DFT results

Formula; Symmetry; experiment; Method; Remark; Result
Y6PtAs2S3; No. 12; -; DFT (r2SCAN); -; E_f -1.9 eV/atom
SrRhGa2; No. 63; -; DFT (r2SCAN); -; "absorption cross section per unit volume of a small sphere in water from 400 to 700 nm 29 μm²/μm³; absorption cross section per unit volume of a small sphere in water from 700 to 1350 nm 5.3 μm²/μm³"
Sc3RhInGa2Ge2; No. 38; -; DFT (r2SCAN); metallic, and in good metals electrons carry most of the heat; "B/G 1.61; longitudinal elastic wave velocity (vl) 5.46 km s⁻¹; shear wave velocity 3.18 km s⁻¹; mean sound speed 3.53 km s⁻¹; characteristic Debye temperature Θ 401 K; minimum lattice thermal conductivity 0.96 W/mK"
SrCa8Pd6; R-3; -; DFT (r2SCAN); -; "ε″ (interband, 3 eV) 6.2; ε″ (interband, 5 eV) 4.2"
La3Rh4Zn7; C2/m; -; DFT (r2SCAN); -; "5d-projected local density of states at the Fermi level per eV per lanthanum atom 0.65; 4f-projected local density of states at the Fermi level per eV per lanthanum atom 0.077; 4d-projected local density of states at the Fermi level per eV per rhodium atom 0.40; 3d-projected local density of states at the Fermi level per eV per zinc atom 0.009"
Rb3MgCd2Br9; P-3m1; -; r2SCAN+rVV10; -; "in-plane (ab) electron effective mass 0.24 m_e; electron effective mass me* along the c direction 0.25 m_e"
Mo3Rh2Pt2; No. 2; -; DFT (r2SCAN); -; "spectral extent of optical hyperbolicity 0.00 eV; absorptive part ε2 of the interband dielectric function averaged from 800 to 2500 nm 78"
Cu2RhBr6; No. 12; -; r2SCAN+rVV10; -; site-resolved magnetic moment (Cu) 0.31 Bohr magnetons
Na2ZnBe2O4; No. 12; -; DFT (r2SCAN); -; "hole effective mass along b 0.60 m_e; effective mass of holes in a direction inclined at 19° to [10−1] 11 m_e; effective mass of holes in a direction inclined at 21° to [101] 26 m_e"
La2Pd4CuAl3; No. 115; -; DFT (r2SCAN); -; "real part of the dielectric constant at a wavelength of 633 nm -7.4; imaginary relative permittivity (2nk) at 633 nm 12"
La11Pd4Ge6; No. 12; -; DFT (r2SCAN); -; electronic DOS at the Fermi energy 0.54 per eV per atom
Ag3TeS3; No. 11; -; DFT (r2SCAN); -; "4d-projected local density of states at the Fermi level per eV per silver atom 0.089; 5s-projected local density of states at the Fermi level per eV per tellurium atom 0.009; 5p-projected local density of states at the Fermi level per eV per tellurium atom 0.65; 3p-projected local density of states at the Fermi level per eV per sulfur atom 0.29"
LaHfTiIr2; No. 119; -; DFT (r2SCAN); -; "real part of the dielectric constant at a wavelength of 633 nm -2.5; imaginary relative permittivity (2nk) at 633 nm 21"
Y3Pt7Au2; R-3m; -; DFT (r2SCAN); -; V/N 19 Å3/atom
AgBiSeS; No. 186; -; r2SCAN+rVV10; -; splitting of the top two valence bands 0.00 eV
Pd2Cu5Zn; Pbam; -; DFT (r2SCAN); -; absorptive part ε2 of the interband dielectric function averaged from 800 to 2500 nm 39
SrIn2NpF8; No. 47; -; r2SCAN+U; -; magnetisation μ0M 0.16 T
AlB2-type hafnium diboride; -; -; DFT (r2SCAN); -; "Hf 5d orbital occupancy per atom 3.0; occupied Hf 5d band center relative to the Fermi level -4.35 eV; B 2p orbital occupancy per atom 2.5; occupied B 2p band center relative to the Fermi level -5.41 eV"
PtAu8; No. 139; -; DFT (r2SCAN); -; "450 nm reflectance 52 %; 550 nm reflectance 59 %; 633 nm reflectance 66 %; 650 nm reflectance 68 %"
LaPdPtZn; No. 160; -; DFT (r2SCAN); -; "colour parameter L* 74; a* (CIELAB colour) 12; CIE 1976 b* coordinate -3; CIELAB chroma 13"
La2AgAu4Ga3; No. 115; -; DFT (r2SCAN); -; "real part of the dielectric constant at a wavelength of 633 nm -8.4; imaginary relative permittivity (2nk) at 633 nm 15"
K3Pu(BO3)2; No. 12; -; DFT (r2SCAN); -; V/N 15 Å3/atom
BaV2(P2O7)2; No. 15; -; r2SCAN+U shifted to the HSE06 gap; -; "RI at 589 nm (vibration direction 39° from a) 1.70; refractive index nb at 589 nm 1.72; refractive index n for 589 nm light polarised at 26° to the c axis 1.74"
Ba2RuZnN; No. 123; -; r2SCAN+rVV10; -; "average QTAIM atomic volume of Ba 26.8 Å3; average QTAIM atomic volume of Ru 26.9 Å3; average QTAIM atomic volume of Zn 30.4 Å3; average QTAIM atomic volume of N 13.0 Å3"
Ti3Ir; No. 71; -; DFT (r2SCAN); -; "plasma frequency ωp 3.72 eV; rms band velocity at the Fermi level 3.11 ×10⁵ m/s; interconnect figure of merit ρλ 12.0 ×10⁻¹⁶ Ω m²; lowest plasma frequency ωp 2.99 eV; maximum plasma energy ħω_p 4.06 eV; resistivity × MFP along the best axis 9.91 ×10⁻¹⁶ Ω m²"
ScHfZrAl; No. 47; -; DFT (r2SCAN); -; "average Bader charge of Sc 1.17 e; average Bader charge of Hf -0.06 e; average Bader charge of Zr 0.25 e; average Bader charge of Al -1.37 e"
CsTl2AsCl6; R-3; -; r2SCAN+rVV10; -; calculated energy gap 3.6 eV
CoSnF6; R-3; -; r2SCAN+U; -; "average Bader charge of Co 1.60 e; average Bader charge of Sn 2.87 e; average Bader charge of F -0.75 e"
Y2PdSe; No. 63; -; DFT (r2SCAN); -; electronic DOS at the Fermi energy 0.60 per eV per atom
wolframite-type ferrous tungstate; -; -; r2SCAN+U; -; net magnetization 0.0 Bohr magnetons per atom
GdN; Fm-3m; GdN (Fm-3m): band gap 0.95 eV (film, 95 nm, optical absorption); hybrid DFT (HSE06); -; calculated energy gap 0.0 eV
NiRh3Pt4; No. 139; -; DFT (r2SCAN); -; "plasma frequency ωp 6.18 eV; rms band velocity at the Fermi level 4.14 ×10⁵ m/s; interconnect figure of merit ρλ 6.09 ×10⁻¹⁶ Ω m²; lowest plasma frequency ωp 5.75 eV; maximum plasma energy ħω_p 6.38 eV; resistivity × MFP along the best axis 5.79 ×10⁻¹⁶ Ω m²"